Within rev-vdW-DF2, Pt in R-3m is found to have a volume of 16 Å³/atom. When Pt (Fm-3m) is measured, the volume is 15.08 Å³/atom (diffraction).